Calculations on ordered Sn₀.₇₅Si₀.₂₅O₂ [No. 3] (+3% uniaxial strain along [100]) with DFT-PBEsol yield a V/N of 10.9 Å³/atom.

Calculations on ordered CdS₀.₅Se₀.₅ [No. 156] with PET-MAD-S 1.6 (machine-learned potential) yield a V/N of 27.0 Å³/atom.

With DFT-PBEsol, we obtain for NaCuHgTe₂ [No. 115] a V/N of 27.8 Å³/atom.

Calculations on zabuyelite (Li₂CO₃) [No. 15] with PET-OMat-S (machine-learned potential) yield a V/N of 10.1 Å³/atom. As measured, Li2CO3 (C2/c) has a volume of 9.73 Å³/atom (diffraction).

Calculations on Ba₃Al₂Pb₂ [No. 71] with DFT (r2SCAN) yield a V/N of 36.9 Å³/atom.

Calculations on Ga₃Al₃As₅Sb [No. 156] (+3% biaxial strain in the (10-10) plane) with GFN1-xTB (tight binding) yield a V/N of 24.4 Å³/atom.

With DFT-PBEsol, we obtain for Cu₂CoMnO₄ [No. 119] (+0.5% biaxial strain in the (001) plane) a V/N of 9.4 Å³/atom.

With DFT-PBEsol, we obtain for CdZn₃S₃Se [No. 6] (+1% biaxial strain in the (001) plane) a V/N of 21.6 Å³/atom.

Calculations on AuIn [Pm-3m] with DFT-PBE yield a V/N of 21.4 Å³/atom.

Calculations on Sn₂MgO₃ [No. 129] with rev-vdW-DF2 yield a V/N of 17.6 Å³/atom.

Calculations on PtNi₃Ge₄ [No. 65] with DFT-PBEsol yield a V/N of 13.4 Å³/atom.

Calculations on TiSi [Cmmm] (-1% biaxial strain in the (001) plane) with SCAN yield a V/N of 14.4 Å³/atom.